Computed values

Zn₆VTi in P4/mmm, uniaxial strain ε = +0.5% along [110] by DFT-PBE → V/N 14.5 A^3/atom
Fe₂RbCs₂F₉ in P6₃/mmc by PBE+U → maximum site-projected spin moment 4.390 Bohr magnetons
Mn₂Ag₂AsSb in P4mm by PET-OMat-S (machine-learned potential) → bulk elastic modulus 68 GPa
CoMnCa₂O₆ in P4/mmm by PET-OMat-S (machine-learned potential) → VRH shear modulus G 68.44 GPa, polycrystalline Young's modulus (Hill) 174.6 GPa, C11 209.8 GPa, C12 96.48 GPa, C13 94.03 GPa, C33 182.7 GPa
ZnCdTe₂ in R3m, +1.12% [11̄00]/[112̄0] shear strain by HSE06@PBE → calculated bandgap 1.51 eV
Sn3GeO4 in C2/m by rev-vdW-DF2 → cell length a 5.394 Å, cell length b 5.382 Å, length of lattice vector c 18.95 Å, calculated density 5.951 g cm⁻³, nearest-neighbor distance averaged over all atoms 2.136 Å, lattice angle β of the conventional cell 90.36 °
Si-XII by DFT-r2SCAN (remark: without LO-TO splitting) → highest phonon wavenumber at q = 0 (without LO–TO splitting) 479 1/cm [experimental value: Si (diamond, Fd-3m): highest zone-centre phonon 519.5 cm⁻¹ (Raman)]
Mg2Au3Zn in R-3m by MACE-MPA-0 (machine-learned potential) → VRH shear modulus G 27.13 GPa, polycrystalline Young's modulus (Hill) 73.71 GPa, C11 136.3 GPa, C12 73.30 GPa, C13 56.40 GPa, C33 138.7 GPa
SiC3 in P-4m2, +3% biaxial strain in the (001) plane by DFT (LDA) → V/N 8.3 A^3/atom
GeSi₃ in Pmn2₁, ε_biax = +0.75% in the (001) plane by DFT (LDA) → softest optical mode frequency at q = 0 (negative if unstable) 100.3 1/cm
AlGa₂NP₂ in Imm2, under an applied pressure of 20 GPa by PBE+D3(BJ) → calculated bandgap 0.70 eV
ReSSe in R3m by WC → electronic density of states near the Fermi level (within about 0.2 eV) 0.672 states/eV per atom, Fermi-surface average of vF 3.618 10⁵ m/s
ZrHfN₂Br₂, ultrathin sheet, +6% in-plane uniaxial strain perpendicular to the shortest lattice vector by DFT-PBEsol → electron affinity (EA) 4.57 eV
AlGaIn₂O₆ in P6̄m2, ε_biax = -1% in the (112̄0) plane by DFT-PBEsol (remark: without LO-TO splitting) → highest phonon wavenumber at q = 0 (without LO–TO splitting) 738 1/cm
Ga2AlN3 in P63mc by DFT-PBE → softest optical mode frequency at q = 0 (negative if unstable) 79.26 1/cm, orientationally averaged electronic relative permittivity εr,∞ 5.445, direction-averaged n(0) 2.333, linear birefringence (e-ray index minus o-ray index) 0.036
Ni₆PtMn in P4/mmm by DFT-PBEsol → calculated density 11.13 g cm⁻³, nearest-neighbor distance averaged over all atoms 2.486 Å, cell length a 3.553 Å, length of lattice vector c 7.118 Å, ⟨dNN⟩ (Pt site, 12-fold coordination) 2.540 Å
AgNiAsCl in R3m, +0.75% biaxial strain in the (0001) plane by DFT-PBEsol → cell length a 3.288 Å, length of lattice vector c 22.43 Å, calculated density 6.571 g cm⁻³, nearest-neighbor distance averaged over all atoms 2.393 Å, shortest center-to-vertex distance in the Ni coordination polyhedron 2.307 Å, largest Ni–ligand distance in the first coordination shell 2.502 Å
GaCuI₄ in I4̄, ε_biax = +2.25% in the (001) plane by DFT-PBE → calculated bandgap 1.55 eV
ScBP2 in Cm by MACE-MPA-0 (machine-learned potential) → V/N 15.7 A^3/atom
α-FeSi₂ by DFT-r2SCAN → electronic density of states near the Fermi level (within about 0.2 eV) 0.339 states/eV per atom, Fermi-surface average of vF 2.465 10⁵ m/s
PtPdSi in F-43m by DFT-PBEsol → V/N 16.7 A^3/atom
Hf3ZrN4 in C2/m, -2% biaxial strain in the (010) plane by DFT-PBE → electronic density of states near the Fermi level (within about 0.2 eV) 0.310 states/eV per atom, ΔE vs. the undeformed cell 15.73 meV/atom, mean in-plane normal stress in the tension-positive convention -10.82 GPa
MgSb2O6 in P-421m by MACE-MPA-0 (machine-learned potential) → V/N 12.0 A^3/atom [experimental value: MgSb2O6 (P42/mnm): volume 10.97 Å³/atom (diffraction)]
BiAg₂Au in P6̄m2 by DFT-PBE → V/N 21.9 A^3/atom
RuO₄ in C2/c, uniaxial ε_[001] = +1.6%, ε⊥ = 0 by rev-vdW-DF2 → ΔE vs. the undeformed cell -0.096 meV/atom, uniaxial normal stress (compression negative) 0.325 GPa
AlInN₂ in P6̄m2 by PBE0@PBE → calculated bandgap 2.56 eV [experimental value: Al0.5In0.5N (alloy, wurtzite, P63mc): optical gap 2.56 eV (film, sputtered on sapphire, degenerate n-type 10^20-10^21 cm-3, Burstein-Moss shifted)]
Hg₂SbBr in P3m1, in the Hg₂BiBr lattice by SCAN → electronic density of states near the Fermi level (within about 0.2 eV) 0.362 states/eV per atom, Fermi-surface average of vF 6.430 10⁵ m/s
VAsBr in Cmmm, under an applied pressure of 1 GPa by DFT-PBEsol → cell length a 8.551 Å, cell length b 8.898 Å, length of lattice vector c 3.220 Å, calculated density 5.579 g cm⁻³, nearest-neighbor distance averaged over all atoms 2.433 Å, shortest center-to-vertex distance in the Br coordination polyhedron 2.460 Å
wurtzite InAs in P6₃mc, ε_biax = +3% in the (0001) plane by GFN1-xTB (tight binding) → V/N 29.1 A^3/atom [experimental value: unstrained InAs (F-43m): volume 27.79 Å³/atom (diffraction)]
Ga₂InAs₃ in Imm2, ε_biax = +0.5% in the (010) plane by DFT-PBEsol (remark: doubtful: the gap is so narrow that the bands may be crossed or inverted) → calculated minimum direct band gap 0.019 eV
In₄NSb₃ in P3m1 by DFT-PBEsol → V/N 29.5 A^3/atom
ZrTiO4 in C2/m, +0.75% biaxial strain in the (010) plane by HSE03 → calculated bandgap 4.77 eV [experimental value: unstrained ZrTiO4 (alloy, Pbcn): band gap 3.65 eV (diffuse reflectance at room temperature)]